CuO (cupric oxide) (P42/mmc), (1 0 1) facet, 5.0 Å thick film by PBE+D3(BJ) (remark: doubtful: it includes the strain energy of another functional's geometry) -> surface formation energy 1.20 J/m2
B20 AlPt, neutral antisite Al on the Pt sublattice, in the platinum-rich limit, using a cell of 32 atoms by r2SCAN -> formation energy 4.27 eV
Al2Cu (Cmcm) by PBEsol -> a-axis length 3.763 Å, lattice parameter b 11.66 Å, c 3.896 Å, mass density 4.566 g/cc, mean NN distance 2.666 Å, shortest nearest-neighbor distance 2.659 Å; vs observed: Al2Cu (θ, tetragonal, I4/mcm): density 4.34 g/cm³
ordered Cd0.75Hg0.25S (P3m1), neutral antisite Hg on the Cd sublattice (site 3 of 3), cell size N_atoms = 32 by HSE06@PBE -> calculated largest energy gap near the Fermi level 1.440 eV, calculated E_gap (HOMO-LUMO) 1.440 eV
(11-20) Hf2Ti2CN3 surface (R-3m), 7.8 Å thick film by PET-MAD-S 1.6 (machine-learned potential) -> surface formation energy 3.20 J/m2
(10-10) WZ indium phosphide surface, 3.6 Å thick film by LDA -> calculated band gap Eg 1.71 eV; vs observed: InP (P63mc): band gap 1.42 eV (nanostructure, 300 K, photoluminescence)
MgRuSn4 (I4/mcm), neutral Ru-on-Mg antisite, 24-atom cell, from the pure elements by PBEsol -> formation energy 1.11 eV
3C-silicon carbide (F-43m) by LDA -> calculated band gap Eg 1.31 eV; vs observed: band gap 2.23 eV (3C, 298 K, indirect)
Lu2SeS (P4/mmm) by r2SCAN -> volume 20.7 Å³/atom
(0001) Mo3TlTe3 surface (P63/m), 6.9 Å thick film by PBE -> mean NN distance 2.799 Å, slab thickness between the outermost nuclei 4.824 Å, shortest nearest-neighbor distance 2.458 Å
icosahedral boron arsenide (B6As) by PBEsol -> enthalpy of formation -0.17 eV atom⁻¹
Fe2O3 (iron(III) oxide) (R-3c), (0001) facet, 8.9 Å thick film by PBE (remark: doubtful) -> N(E) within ~0.2 eV of EF 0.888 states/eV per atom, spin polarisation of the electronic states near the Fermi level -70.53 %
In2AlAs2Sb (P3m1) by PBEsol -> min. optical phonon freq. at Γ (imag. as negative) 35.37 1/cm
ordered HfTi0.5Zr1.5N2 (Cm) by PBE (remark: doubtful: it includes the strain energy of another functional's geometry) -> alloy formation enthalpy from the Cm parent compounds Hf3Zr3N4 and Ti3Zr3N4 -9.461 meV/atom
(11-20) rhombohedral germanium telluride surface, 12.5 Å thick film by revPBE (remark: doubtful: it includes the strain energy of another functional's geometry) -> surface formation energy 0.08 J/m2
Al3AsSb2 (Cm), neutral Sb vacancy, 30-atom supercell at -1% equibiaxial strain parallel to (001), pure elements as reservoirs by PET-OMat-S (machine-learned potential) -> formation energy 3.02 eV
In3As2Sb (I-4m2), (100) surface, 6.6 Å film by PW91 -> IP 4.63 eV
(1 1 0) RuCoAl2 surface (Fm-3m), 6.2 Å thick film by PBEsol -> surface formation energy 2.54 J/m2
Fe3CoB2 (Fmm2) by PBE -> N(E) within ~0.2 eV of EF 0.733 states/eV per atom, spin polarisation of the electronic states near the Fermi level -16.47 %, largest local spin magnetic moment μ_spin 1.924 Bohr magnetons
γ-MgH2 (Pbcn), neutral Li interstitial, 24-atom cell, H-rich by PBEsol (remark: doubtful: it includes the strain energy of another functional's geometry) -> formation energy 1.26 eV
Cd3Zn3S5Te (P3m1), Al substituting for Zn (site 1 of 3), substituted fraction x = 1/9 by PBE (remark: doubtful) -> ΔE_sub 0.40 eV
(11-20) rhombohedral aluminum carbide surface (R-3m), 6.7 Å thick film by PBE (remark: doubtful: it includes the strain energy of another functional's geometry) -> surface formation energy 1.92 J/m2
Nb (niobium) (Im-3m) by PBEsol -> a-axis length 3.271 Å, mass density 8.820 g/cc, mean NN distance 2.832 Å, shortest nearest-neighbor distance 2.832 Å; vs observed: a = 3.3 Å (body-centred cubic, 300 K, X-ray diffraction), density 8.57 g/cm³ (bc cubic, 293 K)
ordered Sn0.125Si0.875 (P-43m), Ga substituting for Si (next to 4 Si), substituted fraction x = 1/28 by LDA (remark: doubtful: it includes the strain energy of another functional's geometry) -> ΔE_sub 0.34 eV